Computed values

When the (100) surface plane of B3NP2 in Imm2 (4.5 Å film) is calculated with r2SCAN meta-GGA, the work function φ is 5.82 eV.
We ran PBE+D4 on hexagonal BaCl2 and found that its atomic volume is 29.9 Å3/atom. When BaCl2 (Fm-3m) is measured, the volume is 32.95 Å³/atom (diffraction).